First-principles data

Al3B2Ga2P7 (R3m, #160)
functional: HSE06 hybrid DFT
calculated E_g^dir: 1.858 eV

ZrSnO4 (Cmmm), 1 + 1 superlattice
functional: DD-r2SCANH
calculated energy gap: 4.90 eV

FO3SeY (P21/m, #11), uniaxially strained by +1.5% along [100]
functional: r2SCAN meta-GGA
remark: without LO-TO splitting
highest phonon wavenumber at q = 0 (without LO–TO splitting): 866 cm^-1

La3S6Sc (P3m1, #156)
functional: r2SCAN meta-GGA
electron effective mass m*: 1.87 m_e

Mg2Hf2AsP3 (Pm), at 3 GPa
functional: r2SCAN meta-GGA
remark: without LO-TO splitting
highest phonon wavenumber at q = 0 (without LO–TO splitting): 345 cm^-1

tetragonal SiS2 (I-42d)
functional: DFT-LDA
remark: doubtful: it includes the strain energy of another functional's geometry
ΔE_f: -0.73 eV/atom
experiment: SiS2 (Ibam): formation enthalpy = -250 kJ/mol (298 K, thermochemical tables)

BaCu2B2 (I4/mmm)
functional: MACE-MPA-0 (machine-learned potential)
arithmetic mean of the Voigt and Reuss shear moduli: 27.92 GPa
polycrystalline Young's modulus (Hill): 73.70 GPa
elastic stiffness coefficient c11: 143.5 GPa
elastic stiffness coefficient c12: 12.11 GPa
elastic stiffness coefficient c13: 49.86 GPa
elastic stiffness coefficient c33: 102.9 GPa

AgCuGeHgTe4 (I-4, #82)
functional: DFT (PBEsol)
wavenumber of the lowest-lying optical phonon at the Brillouin zone centre (negative if imaginary): 28.40 cm^-1

Al5As2P2Sb (Imm2, #44)
functional: DFT (PBEsol)
v_t (polycrystal): 3.381 km/s
Debye temperature from elastic wave velocities: 393.9 K

orthorhombic mercury(II) oxide, strained +3.38% in shear between [100] and [001]
functional: HSE12
calculated energy gap: 2.99 eV
experiment: unstrained HgO (Pnma): band gap = 2.2 eV (at an unstated temperature)

Fr2NaScBr2Cl4 (I4/mmm)
functional: HSE06 hybrid DFT
calculated E_g^dir: 5.036 eV

Cs2FNbO3 (I4mm, #107), in the Rb2NbO3F lattice
functional: r2SCAN+D3(BJ)-ATM
calculated E_g^dir: 2.946 eV

S4Se2Ti2Zr (P3m1, #156)
functional: r2SCAN+D3(BJ)
lattice parameter a: 3.543 angstrom
unit-cell parameter c: 17.55 angstrom
crystal density: 4.117 g/cc
mean nearest-neighbour distance: 2.497 angstrom
min. S–1NN distance: 2.423 angstrom
first-shell S bond distance (max.): 2.521 angstrom

CuAgBr2Cl2 (C2)
functional: r2SCAN+D3(BJ)
remark: not the ground state; doubtful
arithmetic mean of the Voigt and Reuss shear moduli: 8.32 GPa
polycrystalline Young's modulus (Hill): 21.71 GPa
maximum phonon frequency at Γ (simulation cell): 289.7 cm^-1
formation energy referenced to the P2/m phases of AgBrCl and CuBrCl: -4.998 meV per atom
polycrystalline Poisson's ratio ν (Hill average): 0.305
longitudinal wave velocity of the polycrystalline aggregate: 2.575 km/s

Cu4InY (F-43m, #216)
functional: r2SCAN meta-GGA
wavenumber of the lowest-lying optical phonon at the Brillouin zone centre (negative if imaginary): 117.4 cm^-1

Pb3ZnSeTe3 (Cm)
functional: HSEsol
calculated E_g^dir: 0.870 eV

AgCaSb (P63mc, #186)
functional: DFT (PBEsol)
wavenumber of the lowest-lying optical phonon at the Brillouin zone centre (negative if imaginary): 72.08 cm^-1

In2SSb2SeTe4 (P2/m, #10)
functional: HSE06+D3(BJ)
ΔE_f: -0.31 eV/atom

Al3BN4 (P-43m)
functional: HSE06 hybrid DFT
calculated E_g^dir: 4.644 eV

ClITl2 (Amm2, #38), under biaxial strain of -1% in the (001) plane
functional: rVV10
calculated energy gap: 1.42 eV

AuCa2Ga (Fm-3m, #225)
functional: PET-OMat-S (machine-learned potential)
remark: without LO-TO splitting
highest phonon wavenumber at q = 0 (without LO–TO splitting): 187 cm^-1

Hf2Ir6Pt3Zr (C2/m, #12), under biaxial strain of -1.5% in the (001) plane
functional: DFT-LDA
calculated energy gap: 0.00 eV

HfN6Ta5 (P-6m2, #187)
functional: r2SCAN meta-GGA
crystal density: 15.05 g/cc
mean nearest-neighbour distance: 2.205 angstrom
lattice parameter a: 2.973 angstrom
unit-cell parameter c: 16.83 angstrom
average distance from the Ta site to its 6 nearest neighbors: 2.209 angstrom

GaKSe2 (I-42d, #122)
functional: DFT (PBEsol)
wavenumber of the lowest-lying optical phonon at the Brillouin zone centre (negative if imaginary): 44.90 cm^-1
mean high-frequency relative permittivity: 5.561
orientationally averaged refractive index in the long-wavelength limit: 2.358